Computed values

CoNiSi (C2/m) was studied in r²SCAN, where its bulk modulus equals 209 GPa. vanadium monoxide (P6_3/mmc, no. 194) (double counting: following, bands: r2scan, kelvin: 600, wavelength: 633) was studied in r2SCAN+DMFT at 600 K with no U on the anions, paramagnetic, at long wavelengths, where its long-wave refractive index by DMFT equals 2.80. Within r2SCAN+rVV10, ZnMgTe3 (Pnma, no. 62) is found to have a net magnetic moment of 0.0 μB/atom. Within r²SCAN, TaFeN2 (P6_3/mmc, no. 194) is found to have a largest atomic moment of 3.58 μB, a magnetisation of 0.00 T, a size of the spin polarisation at Fermi level of 0.00 % and a lead of parallel spins over the best other order of -30 meV per magnetic atom. Within HSE, KCu2VTe4 (Ama2) is found to have a computed band gap of 1.1 eV. Within r²SCAN, Mg4Ni6Ge2O16As (Cm, no. 8) is found to have a formation energy of -1.8 eV/atom. Zn2Ir (I4/mmm, no. 139) was studied in r2SCAN+rVV10, where its formation energy equals -0.2 eV/atom. the Be6Cu7 (112) surface (I4/mmm, no. 139) was studied in r²SCAN, where its work function equals 5.0 eV. Within r2SCAN, without spin-orbit coupling, at 300 K, AgSr3HBrF3 (Imm2, no. 44) is found to have a density-of-states mass of the electrons of 2.67 mₑ and a density-of-states mass of the holes of 1.71 mₑ. beta-chromium phosphate was studied in r2SCAN+U, where its bulk modulus equals 133 GPa. TiNbB4 (Cmcm) was studied in phonons alone in r2SCAN, at 300 K, where its mean free path of electrons at 300 K in r2SCAN equals 16.1 nm. the Ca3Si2O4C3N6 (10-10) surface (P-31m, no. 162) was studied in r²SCAN, where its surface energy equals 0.5 J/m2. Within PBEsol+U, brannerite-type manganese metavanadate is found to have a static dielectric constant of 22. Within HSE, RaIn4Se7 (Pc) is found to have a computed band gap of 2.1 eV. MgLi3S8 (R-3, no. 148) (wavelength: 633, thickness: 10) was studied in r²SCAN, where its redness a* equals -5, its yellowness b* equals -19, its chroma C* equals 19, its share of sunlight that a flat surface absorbs equals 69 %, its transmittance of daylight through a film 10 nm thick equals 94 % and its width of the hyperbolic range of photon energy equals 0.00 eV. Within r2SCAN+rVV10, the PdCdO3 (0001) surface (R-3, no. 148) is found to have an ionization energy of 5.9 eV. Be2Si2C3 (P4_2/nmc, no. 137) was studied in HSE, where its computed band gap equals 1.6 eV. V2TiO6 (C2/m, no. 12) was studied in r2SCAN+U, where its formation energy equals -2.7 eV/atom. PtScTe (P4/nmm) was studied in r2SCAN+rVV10, where its density equals 9.50 g/cm³, its energy above competing phases equals 211 meV/atom, its cohesive energy equals 5.37 eV/atom and its states at Fermi level equals 0.29 per eV per atom. AlCaB3O7 (P3m1, no. 156) was studied in r²SCAN, where its shear modulus equals 100 GPa and its Young's modulus equals 250 GPa. V2BeC2 (P63/mmc) was studied in r²SCAN, where its volume equals 8 Å³/atom. Within r²SCAN, Pb2ZrTiO6 (P4mm) is found to have a bulk modulus of 108 GPa. Experiment gives PbZr0.5Ti0.5O3 (alloy) a bulk modulus of 76 GPa (ceramic, sample possibly porous). Within HSE, WBaNF5 (Pmn2_1, no. 31) is found to have a net magnetic moment of 0.0 μB/atom. Mg4P6N12Te (P6_3mc, no. 186) was studied in first-order quasi-harmonic phonons in HSE06 (with r2SCAN's k-mesh correction), where its volume at 300 K with vibrations by HSE06 equals 14.23 Å³ per atom, its thermal expansion along a at 300 K by HSE06 equals 2.0 10⁻⁶/K, its thermal expansion along b at 300 K by HSE06 equals 2.0 10⁻⁶/K, its thermal expansion along c at 300 K by HSE06 equals 0.5 10⁻⁶/K, its share of the positive part of the expansion at 300 K that modes with a negative Grüneisen parameter cancel, by HSE06 equals 37 % and its highest thermal expansion in any direction at 300 K by HSE06 equals 2.0 10⁻⁶/K. Within r²SCAN, the Al4Ag8La (310) surface (I4/mmm, no. 139) is found to have a surface energy of 1.1 J/m2. IrSbTe (P213) was studied in r²SCAN, where its net magnetic moment equals 0.0 μB/atom. AgBiS2 (P3121) was studied in r²SCAN, where its net magnetic moment equals 0.0 μB/atom. aluminum nitride (Pbam, no. 55) was studied in r²SCAN, where its volume equals 10 Å³/atom. In experiments on AlN (P63mc), the volume is 10.43 Å³/atom (diffraction). CaCu4As2 (R-3m) was studied in r²SCAN, where its formation energy equals -0.4 eV/atom. Within r2SCAN+rVV10, SbAsSe3 (P3m1) is found to have a bulk modulus of 37 GPa. Within r2SCANh, strontium metatantalate (P-31m, no. 162) is found to have a formation energy of -3.3 eV/atom. Within r²SCAN, InZn2Hf (P4/mmm, no. 123) is found to have a bulk modulus of 106 GPa.